hexagonal CsSrCO₃F (P-6m2, hexagonal), +1.5% biaxial strain in the (11-20) plane by r2SCAN -> strain energy Es 2.152 meV per atom, average in-plane stress (tensile positive) 1.271 GPa
tetragonal BaCu₂O₂ (I4₁/amd, tetragonal), +4.5% shear strain between [100] and [001] by PBEsol -> lowest optical phonon frequency at Γ (imaginary shown as negative) 45.88 cm^-1
rhombohedral CdZnSSe (R3m, rhombohedral), -4.5% uniaxial strain along [0001] by HSE06 -> calculated lowest direct band-gap energy E_dir 1.825 eV; vs lab value: Cd0.5Zn0.5S0.5Se0.5 (wurtzite, P63mc): band gap = 2.43 eV (film, 300 K, optical transmission)
full-Heusler Ba₂AuSb by GW (G₀W₀@r2SCAN) -> calculated band gap 1.18 eV